Computed values

Ba₂RuNbO₆ (P4/mmm), external pressure of 1.5 GPa by GGA-PBEsol → lattice parameter a 5.682 angstrom, unit cell dimension c 4.001 angstrom, calculated density 7.259 g/cm^3, mean NN distance 2.153 angstrom, ⟨d_NN⟩ (Ba site, 12-fold coordination) 2.837 angstrom
ZrN (P63/mmc), -4.5% biaxial strain in the (0001) plane by GGA-PBEsol → lattice parameter a 3.023 angstrom, unit cell dimension c 5.587 angstrom, calculated density 7.906 g/cm^3, mean NN distance 2.235 angstrom, shortest N–X distance (X in the first shell) 2.235 angstrom, longest N bond length in the first coordination shell 2.235 angstrom; vs experiment: unstrained ZrN (cubic, Fm-3m): density 7.3 g/cm³ (293 K)
Zr₇N₄O₈ (P1̄) by r²SCAN → lattice parameter a 6.167 angstrom, unit-cell edge length b 6.222 angstrom, unit cell dimension c 6.426 angstrom, calculated density 5.831 g/cm^3, mean NN distance 2.101 angstrom
MnPtSb (F-43m) by GGA-PBE → lattice parameter a 6.229 angstrom, calculated density 10.22 g/cm^3, mean NN distance 2.697 angstrom; vs experiment: a = 6.201 Å (C1b, slowly cooled from 850 C, ordered), density 10.38 g/cm³ (C1b, slowly cooled from 850 C, ordered)
HfZrO4 (Cmmm), +3% uniaxial strain along [001] by GGA-PBE → lattice parameter a 6.828 angstrom, unit-cell edge length b 6.845 angstrom, unit cell dimension c 3.342 angstrom, calculated density 7.095 g/cm^3, mean NN distance 2.098 angstrom, shortest Zr–X distance (X in the first shell) 2.110 angstrom
NbMo₃ (Cmmm), +1% [010] uniaxial strain by r²SCAN → lattice parameter a 3.179 angstrom, unit-cell edge length b 4.559 angstrom, unit cell dimension c 8.966 angstrom, calculated density 9.732 g/cm^3, mean NN distance 2.720 angstrom, shortest Nb–X distance (X in the first shell) 2.779 angstrom
Ti4VCrC4 (C2/m), -1.2% biaxial strain in the (001) plane by DFT-LDA → lattice parameter a 14.17 angstrom, unit-cell edge length b 2.929 angstrom, unit cell dimension c 5.065 angstrom, calculated density 5.451 g/cm^3, mean NN distance 2.032 angstrom, shortest C–X distance (X in the first shell) 2.026 angstrom
α-LiH₂N by r²SCAN → lattice parameter a 4.938 angstrom, unit cell dimension c 10.27 angstrom, calculated density 1.219 g/cm^3, mean NN distance 1.283 angstrom, shortest H–X distance (X in the first shell) 1.018 angstrom, longest H bond length in the first coordination shell 1.021 angstrom; vs experiment: a = 5.043, c = 10.226 Å (diffraction), density 1.178 g/cm³ (tetragonal)
Si₅GeN₈ (Pm), -2.4% [010] uniaxial strain by GGA-PBEsol → lattice parameter a 7.715 angstrom, unit-cell edge length b 2.868 angstrom, unit cell dimension c 7.738 angstrom, calculated density 3.634 g/cm^3, mean NN distance 1.733 angstrom, shortest N–X distance (X in the first shell) 1.717 angstrom
Hf₂CN (R3̄m) by r²SCAN → lattice parameter a 3.234 angstrom, unit cell dimension c 15.86 angstrom, calculated density 13.28 g/cm^3, mean NN distance 2.282 angstrom, shortest C–X distance (X in the first shell) 2.275 angstrom, longest C bond length in the first coordination shell 2.275 angstrom
rocksalt indium monoarsenide (Fm3̄m) by GGA-PBEsol → lattice parameter a 5.654 angstrom, calculated density 6.971 g/cm^3, mean NN distance 2.827 angstrom, shortest In–X distance (X in the first shell) 2.827 angstrom, longest In bond length in the first coordination shell 2.827 angstrom; vs experiment: InAs (cubic, F-43m): density 5.667 g/cm³ (300 K)
Fe₆PdNi (P4/mmm), biaxial ε_∥ = -4.5%, (001) plane by GGA-PBEsol → lattice parameter a 3.714 angstrom, unit cell dimension c 6.772 angstrom, calculated density 8.889 g/cm^3, mean NN distance 2.480 angstrom, shortest Pd–X distance (X in the first shell) 2.582 angstrom, longest Pd bond length in the first coordination shell 3.386 angstrom
Na₄CaCS (P6̄m2) by GGA-PBEsol → lattice parameter a 4.493 angstrom, unit cell dimension c 8.608 angstrom, calculated density 1.943 g/cm^3, mean NN distance 2.680 angstrom, shortest C–X distance (X in the first shell) 2.594 angstrom, longest C bond length in the first coordination shell 2.594 angstrom
La₃Si₂ (P4/mbm), biaxial ε_∥ = -0.5%, (110) plane by GGA-PBE → lattice parameter a 7.931 angstrom, unit cell dimension c 4.419 angstrom, calculated density 5.651 g/cm^3, mean NN distance 2.905 angstrom, shortest Si–X distance (X in the first shell) 2.439 angstrom, longest Si bond length in the first coordination shell 2.463 angstrom; vs experiment: unstrained La3Si2 (P4/mbm): a = 7.87, c = 4.5 Å, density 5.633 g/cm³ (X-ray)
Cu₂Sb (dicopper antimonide) (P4/nmm), -0.5% [110] uniaxial strain by r²SCAN → lattice parameter a 3.995 angstrom, unit cell dimension c 6.062 angstrom, calculated density 8.540 g/cm^3, mean NN distance 2.592 angstrom, shortest Cu–X distance (X in the first shell) 2.566 angstrom, longest Cu bond length in the first coordination shell 2.842 angstrom; vs experiment: unstrained Cu2Sb (Cu2Sb type, P4/nmm): a = 3.99, c = 6.09 Å; unstrained Cu2Sb (cuprostibite, P4/nmm): density 8.42 g/cm³ (calculated from cell, natural mineral, X-ray)
NiSi (nickel monosilicide) (Pmmn) by GGA-PBE → lattice parameter a 3.031 angstrom, unit-cell edge length b 3.279 angstrom, unit cell dimension c 4.712 angstrom, calculated density 6.154 g/cm^3, mean NN distance 2.353 angstrom, shortest Ni–X distance (X in the first shell) 2.353 angstrom; vs experiment: a = 3.027 Å (powder XRD, on the paper's own axes); NiSi (Pnma): density 5.92 g/cm³
Co₃NiCu (R3m), +1.6% [0001] uniaxial strain by GGA-PBEsol → lattice parameter a 2.446 angstrom, unit cell dimension c 30.88 angstrom, calculated density 9.311 g/cm^3, mean NN distance 2.437 angstrom, shortest Cu–X distance (X in the first shell) 2.446 angstrom, longest Cu bond length in the first coordination shell 2.560 angstrom
Ni₄Hg₃Si₃ (Pm) by GGA-PBEsol (remark: doubtful) → lattice parameter a 5.581 angstrom
TiMoN₂ (P6̄m2), biaxial ε_∥ = -1%, (0001) plane by GGA-PBEsol → lattice parameter a 2.811 angstrom, unit cell dimension c 5.547 angstrom, calculated density 7.515 g/cm^3, mean NN distance 2.127 angstrom, shortest Mo–X distance (X in the first shell) 2.119 angstrom, longest Mo bond length in the first coordination shell 2.119 angstrom
EuPt₄Sn₄ (P6₃/mmc) by PBE+U → lattice parameter a 4.549 angstrom, unit cell dimension c 22.75 angstrom
Ti₃Nb₃Al₂C₄ (P3m1), -1% [112̄0] uniaxial strain by GGA-PBEsol → lattice parameter a 3.071 angstrom, unit cell dimension c 18.70 angstrom, calculated density 5.734 g/cm^3, mean NN distance 2.246 angstrom, shortest C–X distance (X in the first shell) 2.061 angstrom, longest C bond length in the first coordination shell 2.202 angstrom
CoC2N2S2, sheet, +6% uniaxial strain in its plane, at right angles to a shortest lattice vector by GGA-PBE → lattice parameter a 3.613 angstrom, unit-cell edge length b 10.88 angstrom, mean NN distance 1.425 angstrom, out-of-plane distance between the outermost atoms 2.804 angstrom, shortest N–X distance (X in the first shell) 1.182 angstrom, longest N bond length in the first coordination shell 1.182 angstrom
SrRu₂FeSn₆ (Cmcm) by GGA-PBE → lattice parameter a 8.131 angstrom, unit-cell edge length b 25.98 angstrom, unit cell dimension c 4.379 angstrom
PbSiGe₂ (P4̄m2), chemically ordered, P4̄m2 by GGA-PBE → lattice parameter a 4.205 angstrom, unit cell dimension c 6.121 angstrom, calculated density 5.839 g/cm^3, mean NN distance 2.548 angstrom